ordered GaP0.5As0.5 (No. 115), on the lattice of In2PAs by DFT-PBEsol (remark: doubtful) -> second-order elastic constant C44 34.78 GPa, ν_VRH 0.002, vL (polycrystal) 4.060 km/s, shear sound speed (polycrystalline) 2.868 km/s, Debye characteristic temperature from elastic data 309.6 K
LiBeBi (No. 129) by PET-OMat-S (machine-learned potential) -> second-order elastic constant C44 13.55 GPa, ν_VRH 0.306, vL (polycrystal) 2.933 km/s, shear sound speed (polycrystalline) 1.551 km/s, Debye characteristic temperature from elastic data 193.3 K
Ga6AlP4As3 (R3m) by GFN1-xTB (tight binding) -> second-order elastic constant C44 31.22 GPa
Cu by DFT-PBE -> second-order elastic constant C44 78.28 GPa, ν_VRH 0.338, vL (polycrystal) 4.845 km/s, shear sound speed (polycrystalline) 2.395 km/s, Debye characteristic temperature from elastic data 349.9 K [experimental value: C44 75.4 GPa (fcc), Poisson's ratio 0.35 (298 K), longitudinal speed of sound 5.01 km/s (298 K), transverse speed of sound 2325 m/s (293 K), Debye temperature 315 K (fcc, 298 K)]
TaHfC2 (No. 187) by PET-OMat-S (machine-learned potential) -> second-order elastic constant C44 137.5 GPa, ν_VRH 0.344
Fe2Co3Ni3 (No. 115) by PET-OMat-S (machine-learned potential) -> second-order elastic constant C44 137.9 GPa
LaScAl2O6 (No. 225) by DFT-PBEsol -> second-order elastic constant C44 147.8 GPa, ν_VRH 0.229, vL (polycrystal) 8.544 km/s, shear sound speed (polycrystalline) 5.067 km/s, Debye characteristic temperature from elastic data 772.4 K
ScNi2In (Fm-3m) by DFT-PBE -> second-order elastic constant C44 71.02 GPa, orientationally averaged unscreened plasma frequency 5.197 eV, direction-averaged ρλ 9.381 10⁻¹⁶ Ω m², ν_VRH 0.308, vL (polycrystal) 5.044 km/s, shear sound speed (polycrystalline) 2.658 km/s
PtCd2 (Fm-3m) by DFT-PBE -> second-order elastic constant C44 15.45 GPa, ν_VRH 0.412, vL (polycrystal) 3.117 km/s, shear sound speed (polycrystalline) 1.204 km/s, Debye characteristic temperature from elastic data 144.5 K
Pd6SnGeSi (No. 174) by MACE-MPA-0 (machine-learned potential) -> second-order elastic constant C44 58.22 GPa, ν_VRH 0.373, vL (polycrystal) 4.342 km/s, shear sound speed (polycrystalline) 1.955 km/s, Debye characteristic temperature from elastic data 261.1 K
beta-LiAl by DFT-PBEsol -> second-order elastic constant C44 56.18 GPa, ν_VRH 0.217, vL (polycrystal) 7.371 km/s, shear sound speed (polycrystalline) 4.433 km/s, Debye characteristic temperature from elastic data 580.1 K
Ti2HfCN2 (No. 156) by PET-OMAD-S (machine-learned potential) -> second-order elastic constant C44 191.2 GPa